r2SCAN meta-GGA gives orthorhombic HfTi2CN2 (Imm2) (in the Ti2NbCN2 lattice) an electron-phonon mass enhancement parameter λ of 0.516 and an electron mean free path at 300 K of 6.019 nm. DFT (PBEsol) predicts that tetragonal ZrSc2In2 (I4/mmm) has a lowest optical phonon frequency at Γ (imaginary shown as negative) of 32.12 1/cm. LAK predicts that orthorhombic MoP2 (Cmc2_1) (under uniaxial strain of -1% in the [100] direction) has a calculated bandgap energy of 0.00 eV. In the lab, unstrained MoP2 (orthorhombic Cmc21) shows a band gap of 0 eV (metallic, no gap). HSE06 hybrid DFT gives tetragonal Al4InSb3As2 (I-4m2) a calculated bandgap energy of 1.61 eV. MACE-MPA-0 (machine-learned potential) predicts that rhombohedral NiPtHf2Ge2 (R3m) has an elastic stiffness c44 of 58.07 GPa, a νH of 0.330, a vL (polycrystal) of 4.590 km s⁻¹, a vt (polycrystal) of 2.313 km s⁻¹ and a θD from elastic constants of 293.4 K. DFT (PBEsol) predicts that rhombohedral Sn3PtS7Se (R3m) has a cell volume per atom of 23.0 Å³/atom. DFT (PBEsol) predicts that orthorhombic HfCdAu2Se2Te2 (Fmm2) (in the Ag2CdHfSe2Te2 lattice) (remark: without LO-TO splitting) has a highest-frequency Γ mode without LO–TO splitting of 220 1/cm. r2SCAN+rVV10+SOC predicts that orthorhombic AlIn2PdPt2Ti3 (Amm2) has a calculated bandgap energy of 0.00 eV. mBJ gives monoclinic CdAg2SiSeTe3 (Cm) a me* of 0.16 m₀. DFT (PBEsol) predicts that AgZnVS3O (P1) (remark: doubtful) has a static dielectric constant of 12.9. optB86b-vdW predicts that orthorhombic PtCuPd4Fe2 (Cmmm) (remark: doubtful: it includes the strain energy of another functional's geometry) has an E_form of -0.09 eV atom⁻¹. DFT (PBEsol) predicts that orthorhombic ThCa2S4 (Cmmm) (under uniaxial strain of -1.5% in the [001] direction) has a cell volume per atom of 26.4 Å³/atom. HISS predicts that tetragonal GaAlFe2Ge2 (P4mm) has a cell volume per atom of 13.8 Å³/atom. r2SCAN meta-GGA gives orthorhombic ZnSrO2 (Pnma) (at 8 GPa) (remark: without LO-TO splitting) a highest-frequency Γ mode without LO–TO splitting of 671 1/cm. r2SCAN-L gives tetragonal CaNaAsO4 (I-4) a calculated min. direct gap of 4.191 eV. WC predicts that orthorhombic Sc2Se3 (Immm) has a calculated min. direct gap of 1.182 eV. In experiments on Sc2Se3 (Fddd), the band gap is 2.13 eV.